Simulation summary

Q: What does r2SCAN give for Sr4Pd5Zn3 (Pm)?
A: The mean atomic volume is 22.2 Å3/atom.

Q: What does r2SCAN give for Ti3GeC (Cmcm)?
A: The mean atomic volume is 13.8 Å3/atom.

Q: What does r2SCAN give for Cu2InAlO4 (P-3m1)?
A: The mean atomic volume is 11.7 Å3/atom.

Task: estimate the r2SCAN+U result for LiNi4O8 (C2/m).
Answer: mean atomic volume 10.2 Å3/atom

Task: estimate the r2SCAN result for cubic cadmium telluride.
Answer: mean atomic volume 35.3 Å3/atom
In the lab, it shows a volume of 34.01 Å³/atom (diffraction).

Q: What does r2SCAN give for LiSnCl3 (R3c)?
A: The mean atomic volume is 25.6 Å3/atom.

Task: estimate the r2SCAN result for LiSmS2 (R-3m).
Answer: mean atomic volume 21.5 Å3/atom

Q: What does r2SCAN+rVV10 give for hexagonal cadmium sulfide?
A: The mean atomic volume is 25.0 Å3/atom.
When it is measured, the volume is 25.12 Å³/atom (diffraction).

Task: estimate the r2SCAN+rVV10 result for Zr2PSe2 (R-3m).
Answer: mean atomic volume 22.4 Å3/atom

Task: estimate the HSE06 result for Dy3GaO6 (Cmc21).
Answer: mean atomic volume 13.2 Å3/atom
When it is measured, the volume is 13.43 Å³/atom (diffraction).

Q: What does r2SCAN give for K2Er2B2TeO10 (P21/c)?
A: The mean atomic volume is 12.5 Å3/atom.

Task: estimate the HSE06+D3 result for HgZnGe2As4 (I-4).
Answer: mean atomic volume 23.0 Å3/atom

Task: estimate the r2SCAN result for Sc3Sn7 (Cmmm).
Answer: mean atomic volume 23.7 Å3/atom

Task: estimate the r2SCAN+rVV10 result for InGa2Sb3 (Cc).
Answer: mean atomic volume 30.4 Å3/atom

Task: estimate the r2SCAN result for MgIrO4 (P2/c).
Answer: mean atomic volume 10.8 Å3/atom

Q: What does r2SCANh give for Ag2BeSiTe4 (I-42m)?
A: The mean atomic volume is 28.1 Å3/atom.

Task: estimate the r2SCAN+rVV10 result for CuGeAsTe (R3m).
Answer: mean atomic volume 24.2 Å3/atom

Task: estimate the r2SCAN result for Mg3TcN4 (Pmn21).
Answer: mean atomic volume 12.7 Å3/atom

Q: What does r2SCAN+rVV10 give for BaCdGeSe4 (Ama2)?
A: The mean atomic volume is 29.8 Å3/atom.

Task: estimate the HSE06 result for AuScS2 (R-3m).
Answer: mean atomic volume 23.0 Å3/atom

Q: What does r2SCAN give for Fe2MnSi (F-43m)?
A: The mean atomic volume is 11.8 Å3/atom.
In experiments on Fe2MnSi (Fm-3m), the volume is 10.92 Å³/atom (diffraction).

Task: estimate the r2SCAN result for MoRu2 (Cmcm).
Answer: mean atomic volume 14.2 Å3/atom

Q: What does r2SCAN give for Ti7Al6 (R-3m)?
A: The mean atomic volume is 16.4 Å3/atom.

Q: What does r2SCAN+rVV10 give for Pd3Bi2S2 (C2/m)?
A: The mean atomic volume is 20.9 Å3/atom.